Simulation summary

Ca$_{2}$YS$_{3}$ (P-3m1, No. 164) / r²SCAN / cell volume per atom: 22.2 A^3/atom
B2 NiMn, under biaxial strain of -0.5% in the (001) plane / r²SCAN / cell volume per atom: 12.5 A^3/atom [measured: unstrained NiMn (Pm-3m): volume = 13.23 Å³/atom (diffraction)]
CdMnS$_{2}$ (Cm, No. 8) / MACE-MPA-0+D3(BJ) (machine-learned potential) / cell volume per atom: 23.2 A^3/atom
CaBiF$_{6}$ (C2/m, No. 12) / LDA / cell volume per atom: 13.9 A^3/atom
Ag$_{2}$ZnSiSSe$_{3}$ (Cm, No. 8) / GGA-PBEsol / cell volume per atom: 22.6 A^3/atom
Hf$_{6}$PtSn (P-3, No. 147), under biaxial strain of +1.5% in the (0001) plane / r²SCAN / cell volume per atom: 20.8 A^3/atom
InGaSbAs (Cm, No. 8), under 0.5 GPa pressure / r²SCAN / cell volume per atom: 28.5 A^3/atom
CF$_{4}$ (C2/c, No. 15) / PET-OMAD-S+D3(BJ) (machine-learned potential) / cell volume per atom: 14.8 A^3/atom [measured: volume = 13.28 Å³/atom (diffraction)]
Pt$_{7}$Ni$_{4}$ (P-1, No. 2) / MEAM (force field) / cell volume per atom: 13.7 A^3/atom
Ti$_{5}$MoFe$_{6}$ (Immm, No. 71), +1.2% uniaxial strain parallel to [100] / EAM (force field) / cell volume per atom: 14.0 A^3/atom
BaZnIn (C2/m, No. 12) / PET-OMat-S (machine-learned potential) / cell volume per atom: 30.3 A^3/atom
Ti$_{3}$TaTl$_{2}$C$_{2}$ (P3m1, No. 156) / HSE / cell volume per atom: 15.1 A^3/atom
HfZrTiSe$_{6}$ (Cm, No. 8) / rev-vdW-DF2 / cell volume per atom: 23.8 A^3/atom
K2SiBr6 (I4/m) / GGA-PBEsol / cell volume per atom: 29.4 A^3/atom
Cd$_{2}$Zn$_{4}$S$_{5}$Te (P3, No. 143) / GGA-PBEsol / cell volume per atom: 22.2 A^3/atom
C$_{2}$H$_{2}$Cl$_{4}$ (P2$_{1}$/c, No. 14), under 0.5 GPa pressure / r2SCAN+rVV10 / cell volume per atom: 16.7 A^3/atom
ZrTiSe$_{2}$Te$_{2}$ (P-3m1, No. 164) / r2SCAN+rVV10 / cell volume per atom: 26.1 A^3/atom
V$_{3}$C$_{2}$ (Cmcm, No. 63) / GGA-PBEsol / cell volume per atom: 9.5 A^3/atom
CaZn$_{5}$As$_{4}$ (P-3m1, No. 164) / r²SCAN / cell volume per atom: 19.6 A^3/atom
Mg8Ag6AlSn (I4/mmm) / HISS / cell volume per atom: 19.2 A^3/atom
Sr$_{3}$MgO$_{4}$ (Pm-3m, No. 221) / r²SCAN / cell volume per atom: 15.8 A^3/atom
6H-ZnS / GGA-PBEsol / cell volume per atom: 19.2 A^3/atom [measured: ZnS (10-layer polytype, P63mc): volume = 19.76 Å³/atom (diffraction)]
YbScRh$_{2}$Te$_{2}$ (P-4m2, No. 115) / r2SCAN-L / cell volume per atom: 21.8 A^3/atom
Ba$_{2}$CoCuN (P4/mmm, No. 123) / LDA / cell volume per atom: 21.3 A^3/atom